## Li10GeP2S12 in P42mc
HSE06 results
theoretical lowest direct bandgap: 3.271 eV
m_h* (harmonic average over directions): 2.558 m_e

## K2NaYb3S6 in C2/m
r2SCAN-L results
remark: 4f levels left out
theoretical lowest direct bandgap: 3.104 eV

## Mg4ZnS5 in R3m, +1.5% uniaxial strain along [11-20]
PBEsol results
theoretical lowest direct bandgap: 2.562 eV

## TaLaSr₂O₆ in C2/m, No. 12
vdW-DF2 results
theoretical lowest direct bandgap: 3.979 eV

## Sr₂OTe in P4/nmm, No. 129, at 6 GPa
HSE06 results
theoretical lowest direct bandgap: 2.580 eV
median energy of optical transitions: 6.843 eV

## SnIn₂I₆ in R3, No. 146
B3PW91 results
theoretical lowest direct bandgap: 2.691 eV

## Sc₄SrBaO₈ in P-31m, No. 162, with the lattice vectors of BaSrAl₄O₈
HSE06 results
theoretical lowest direct bandgap: 6.178 eV

## cinnabar (mercury sulfide) in P3₂21, No. 154, +1.5% biaxial strain in (11-20), no Poisson relaxation
r2SCANh results
theoretical lowest direct bandgap: 2.659 eV
experimental value: unstrained HgS (P3221): band gap = 2.0 eV

## C₄H₁₁NO₂Te in Pmn2₁, No. 31
LDA results
theoretical lowest direct bandgap: 2.674 eV

## CdB₂O₄ (cadmium metaborate) in Cccm, No. 66
HSE06 results
theoretical lowest direct bandgap: 4.912 eV
median energy of optical transitions: 14.35 eV

## Hf₂BaSrO₆ in P4/mmm, No. 123
PBEsol results
theoretical lowest direct bandgap: 3.850 eV

## Bi₄ZnMgSe₈ in R3m, No. 160
r2SCAN+D3(BJ) results
theoretical lowest direct bandgap: 1.380 eV